First-principles data

Calculations on the B1 ZrN (110) surface (13.0 Å thin film) with PBE yield a calculated band gap of 0.0 eV. In the lab, bulk ZrN (Fm-3m) shows a band gap of 0 eV (a metal, no gap).
With r2SCAN+rVV10, we obtain for the LiSbTe2 (11-20) surface [P-3m1] (8.5 Å thin film) a calculated band gap of 0.7 eV.